DFT results

MgTiCu4In2 (P4/mmm)
functional: HSEsol
lowest optical phonon at the zone centre (negative if imaginary): 55.48 cm⁻¹

tetragonal GaZn₃Sr (I4mm, No. 107)
functional: r2SCAN+D3(BJ)
density of states within about 0.2 eV of the Fermi level: 0.402 states/eV per atom

4H-SiC, (0001) biaxial strain, ε = -3.6%
functional: r2SCAN
volume: 9.7 Å³/atom
measured: unstrained SiC (R3m): volume = 10.35 Å³/atom (diffraction)

triclinic AlGaCdSeS₂Te (P1, No. 1)
functional: HSE06
remark: doubtful
hole mass (harmonic mean over directions): 0.471 m_e

hexagonal SnZnNb₄C₂ (P6̄m2, No. 187)
functional: LDA
volume: 14.8 Å³/atom

trigonal V₃TiC₂ (P3m1, No. 156)
functional: HISS
lowest optical phonon at the zone centre (negative if imaginary): -255.3 cm⁻¹

MgPtCu2 (P4/mmm)
functional: PBEsol
volume: 13.4 Å³/atom

orthorhombic NiCoPd₂Ca₂P₄ (C222, No. 21)
functional: HISS
theoretical band gap: 0.00 eV

Cu3Au-type Cu₃Pd, under 3 GPa
functional: PET-MAD-S 1.6 (machine-learned potential)
remark: without LO-TO splitting
highest zone-center phonon: 250 cm-1

RuGe2 (C2/m), at 20 GPa
functional: r2SCAN+SOC
remark: doubtful: the average over energy may be far from the value at the Fermi level itself, and can even change the other way
density of states within about 0.2 eV of the Fermi level: 0.154 states/eV per atom

tetragonal HfGeN₂O (I4mm, No. 107), lattice parameters set to HfZrN₂O values
functional: SCAN
density of states within about 0.2 eV of the Fermi level: 0.065 states/eV per atom

triclinic RuLaSr₂O₆ (P1̄, No. 2)
functional: r2SCAN
remark: not the ground state
magnetic moment: 0.30 μB/atom

tetragonal VLaO₄ (I4₁/amd, No. 141), under 4.5 GPa
functional: r2SCAN
lowest optical phonon at the zone centre (negative if imaginary): 37.60 cm⁻¹
mean electronic relative permittivity: 3.989
long-wavelength refractive index (mean over directions): 1.997
birefringence (extraordinary less ordinary index): 0.194

orthorhombic Sn₃Os₂FeNb₃Li₃ (Imm2, No. 44)
functional: mBEEF
remark: doubtful
hole mass (harmonic mean over directions): 0.620 m_e

BN (F-43m)
functional: PBEsol
mean lattice thermal conductivity at 300 K: 858.3 W/(m K)
mean lattice thermal conductivity at 300 K with a single isotope of each element: 1798 W/(m K)
measured: thermal conductivity = 760 W/(m K) (300 K)

HfZrTiTe3S3 (P1)
functional: HSE06+D3(BJ)
formation energy: -1.33 eV/atom

WTi2S5Te (P3m1)
functional: rVV10+SOC
magnetic moment: 0.01 μB/atom

orthorhombic ordered BaS₀.₂₅Se₀.₇₅ (Cmmm, No. 65)
functional: PBEsol
volume: 34.2 Å³/atom

rhombohedral AlGa₃As₂Sb₂ (R3m, No. 160), -1% uniaxial deformation along [11̄00]
functional: Hartree-Fock
energy relative to the unstrained cell: 1.246 meV/atom
uniaxial stress, positive in tension: -1.394 GPa

RbCaH2F (P4/mmm), +1.6% uniaxial strain along [100]
functional: PBEsol
energy relative to the unstrained cell: 0.731 meV/atom
uniaxial stress, positive in tension: 0.812 GPa

trigonal K₂CsI₃ (P3̄m1, No. 164)
functional: N12
theoretical band gap: 3.81 eV

monoclinic SnGa₂Al₂As₂Se (C2, No. 5)
functional: TM
volume: 24.5 Å³/atom

Ba2Bi2O2S3 (C2/m), -1.5% biaxial strain in the (100) plane
functional: r2SCAN
theoretical band gap: 2.01 eV

Na3LiSr2O4 (Cm), +2% biaxial strain in the (100) plane
functional: r2SCAN
static dielectric constant: 14.8